Computed values

- monoclinic tantalum telluride (Ta<sub>2</sub>Te<sub>3</sub>) (C2/m): r2SCAN+D3(BJ) lattice constant a 14.60 Å, lattice constant b 3.516 Å, lattice constant c 12.24 Å, density 9.405 g/cm³, mean distance to the nearest neighbour 2.799 Å, β of the conventional cell 123.2 °; vs experiment: b = 3.5, c = 12.237 Å (powder, Guinier X-ray diffraction, on the paper's own axes)
- Ta5Mo3N8 (Amm2): PBEsol bulk modulus 366 GPa
- orthorhombic Ti<sub>3</sub>Mo intermetallic (Immm): LDA (remark: doubtful: it includes the strain energy of another functional's geometry) energy of formation -0.06 eV/atom
- orthorhombic C<sub>2</sub>H<sub>3</sub>P (Cmc2<sub>1</sub>), at 3 gigapascals: HSE06+D3 computed band gap 3.79 eV
- BaAg2GeS3Se (P21), -2% biaxial strain in the (100) plane: HSE06 computed band gap 1.61 eV
- ScIn2Ga2N5 (Imm2): PBEsol volume 13.5 Å³/atom
- Au3Cu2 (R-3m): EAM (force field) (remark: without LO-TO splitting) top optical phonon 218 cm-1
- monoclinic manganese(II) bromide (MnBr<sub>2</sub>) (C2/m): PBEsol+DMFT computed band gap 4.51 eV; vs experiment: MnBr2 (P-3m1): band gap 4.4 eV (film, 1 layer, 1.7 K, scanning tunnelling spectroscopy)
- BeZnTe2 (Cm): MACE-MPA-0 (machine-learned potential) volume 26.3 Å³/atom
- Sc2CuAgO4 (C2/m), at 3 GPa: r2SCAN mean electron mass 0.68 m_e
- tetragonal copper(II) hexafluorozirconate (CuZrF<sub>6</sub>) (I4/m): SevenNet-0 (machine-learned potential) (remark: doubtful: it includes the strain energy of another functional's geometry) energy of formation -2.79 eV/atom
- tetragonal lithium rhodium cobalt carbide (LiRhCo<sub>2</sub>C) (P4/mmm): rSCAN net moment 0.65 μB/atom
- Hf4CoSe8 (C2/m): PET-OMat-S (machine-learned potential) bulk modulus 48 GPa
- cubic La<sub>2</sub>NiCu intermetallic (Fm-3m): SevenNet-0 (machine-learned potential) bulk modulus 61 GPa
- Pb3SeTe2 (Cmmm), at 8 GPa: r2SCAN volume 26.4 Å³/atom
- monoclinic C<sub>14</sub>H<sub>8</sub>S<sub>2</sub> (P2<sub>1</sub>/c): SevenNet-l3i5+D3(BJ) (machine-learned potential) volume 11.3 Å³/atom; vs experiment: volume 11.02 Å³/atom (123 K, diffraction)
- Cs2InF5 (P4/mmm), +1.5% biaxial strain in the (001) plane: HSE06 computed band gap 7.00 eV
- triclinic C<sub>4</sub>H<sub>12</sub>P<sub>10</sub>S<sub>8</sub> (P-1): r2SCAN+D3(BJ) lowest optical phonon at the zone centre (negative if imaginary) 21.11 cm⁻¹
- monoclinic NaHg<sub>2</sub>GaSe<sub>3</sub>S (Cm): r2SCAN hole mass (harmonic mean over directions) 0.294 m_e
- rhombohedral ordered Sn<sub>0.8</sub>Ge<sub>0.2</sub>Te (R-3m): r2SCAN bulk modulus 45 GPa; vs experiment: Sn0.8Ge0.2Te (alloy, Fm-3m): bulk modulus 36.89 GPa (diamond-anvil synchrotron X-ray diffraction at room temperature)
- rhombohedral NbSi<sub>4</sub>C<sub>5</sub> (R3m): MACE-MPA-0 (machine-learned potential) (remark: without LO-TO splitting) top optical phonon 828 cm-1
- tetragonal BaPbCu<sub>2</sub>Se<sub>2</sub>F<sub>2</sub> (P4mm): PBEsol density 7.395 g/cm³, mean distance to the nearest neighbour 2.529 Å, lattice constant a 4.098 Å, lattice constant c 8.925 Å, mean distance from the Pb site to its 4 nearest neighbours 2.564 Å
- monoclinic Sn<sub>2</sub>SiSe<sub>3</sub>S (Cm), Cm ordering, 33% unlike pairs: PBEsol volume 27.9 Å³/atom
- triclinic C<sub>7</sub>H<sub>9</sub>NO<sub>6</sub>S (P-1), at 0.5 gigapascals: r2SCAN+D3(BJ) longest distance from S to its first shell of neighbours 1.572 Å, change in volume -2.249 %